Calculated properties

Calculations on tetragonal BBaMgO5Y (P4bm, no. 100) with DFT (r2SCAN) yield a volume per atom of 12.2 A^3/atom. With DFT (r2SCAN), we obtain for tetragonal AsFe2PRa (I4mm, no. 107) a lattice mismatch strain on Fe(001) (best symmetry-preserving match) of 1.1 %, an area of the smallest cell lattice-matched to iron (001) to within 2% of 16 Å² and an epitaxial strain on Fe(001) (best simple match) of 1.1 %. With r2SCAN+rVV10, we obtain for tetragonal As3La3Mn4O4 (P4/mmm, no. 123) a volumetric mass density of 5.88 g/cm^3, a formation energy ΔEcp relative to the most competing phases of 97 meV atom⁻¹ and a crystal binding energy relative to isolated atoms of 5.45 eV/atom. With r2SCAN+U, we obtain for cubic rubidium trichloromanganate a misfit strain for the best simple symmetry-preserving match to Ni(001) of 3.0 %. Calculations on monoclinic lithium metahafnate (C2/c, no. 15) (metal: Li, start: crystal) with DFT-PBE yield a reduction limit V_red (vs. Li) of 0.25 V, a first-step Li uptake capacity of 64 mAh/g, an oxidative stability limit versus lithium of 3.11 V and a Qox (first step, Li extraction) of 223 mAh/g. Calculations on CuNi3O4 (P4/mmm) with DFT (r2SCAN) yield a net magnetic moment μ of 0.00 μB per atom. With DFT (r2SCAN), we obtain for hexagonal BrCY2 (P63/mmc, no. 194) a calculated bandgap energy of 0.00 eV. With DFT (r2SCAN), we obtain for MnO (I-4m2) a volume per atom of 12.8 A^3/atom. Experimentally, MnO (Fm-3m) has a volume of 10.97 Å³/atom (diffraction). Calculations on CuMn2O4 (I41/amd) with DFT (r2SCAN) yield a lattice mismatch strain on Fe(001) (best symmetry-preserving match) of 4.2 %, an area of the smallest cell lattice-matched to iron (001) to within 2% of 49 Å², a misfit strain for the best simple symmetry-preserving match to Fe(001) of 4.2 % and an epitaxial strain on Fe(001) (best simple match) of 4.2 %. Calculations on monoclinic Be4Co3S7 (C2, no. 5) with DFT (r2SCAN) yield a calculated bandgap energy of 1.35 eV. Calculations on tetragonal BCoFe (P4/mbm, no. 127) with DFT (r2SCAN) yield an in-plane strain for the best simple symmetry-conserving match to (001)-oriented MgAl2O4 of 13 %. With DFT-PBE, we obtain for tetragonal strontium iron arsenide (I4/mmm, no. 139) a volume per atom of 18.9 A^3/atom. Experiment gives it a volume of 19.04 Å³/atom (diffraction). With DFT (r2SCAN), we obtain for tetragonal GaMn3Ni4 (P4/mmm, no. 123) a maximum local magnetic moment of 3.76 μB, a net magnetization of 1.70 T, a magnitude of the spin polarization at the Fermi level of 11 % and a ferromagnetic stabilization energy relative to the lowest competing magnetic order of 41 meV per magnetic atom. With r2SCAN+U, we obtain for monoclinic Cl5Mg4N (C2/c, no. 15) a ΔHf of -1.72 eV/atom. Calculations on TiOsP (P-62m) with DFT (r2SCAN) yield a volume per atom of 13.8 A^3/atom. With DFT (r2SCAN), we obtain for tetragonal O6SrTc2 (P42/mnm, no. 136) a net magnetic moment μ of 0.00 μB per atom. With r2SCAN+U, we obtain for tetragonal Cl5Mn4P (I41/amd, no. 141) a net magnetic moment μ of 0.00 μB per atom. Calculations on rhombohedral Cr3MoO6 (R-3, no. 148) with r2SCAN+U yield a maximum local magnetic moment of 2.43 μB, a net magnetization of 0.00 T and a ferromagnetic stabilization energy relative to the lowest competing magnetic order of -126 meV per magnetic atom. Calculations on MnTa2O6 (P42/mnm) with DFT (r2SCAN) yield a volumetric mass density of 8.05 g/cm^3 and a crystal binding energy relative to isolated atoms of 6.91 eV/atom. In the lab, MnTa2O6 (tantalite, Pbcn) shows a density of 8.1 g/cm³. Calculations on trigonal Lu3O2P3Zn2 (P3m1, no. 156) with hybrid DFT (HSE06) yield a calculated bandgap energy of 1.14 eV. Calculations on calcite-type iron(III) borate (R-3c, no. 167) with r2SCAN+U yield a net magnetic moment μ of 0.00 μB per atom. Calculations on cubic manganese monogermanide (P213, no. 198) with DFT (r2SCAN) yield a net magnetic moment μ of 0.00 μB per atom. Experiment gives it a saturation moment per atom of 1 μB (cubic B20 (FeSi type), ceramic, high-field magnetisation). With DFT (r2SCAN), we obtain for Mn5FeZn2C2 (P4/mmm) a ΔHf of -0.08 eV/atom. With DFT (r2SCAN), we obtain for tetragonal Be2Co13Mn3Si2 (P4/mmm, no. 123) a ΔHf of -0.19 eV/atom.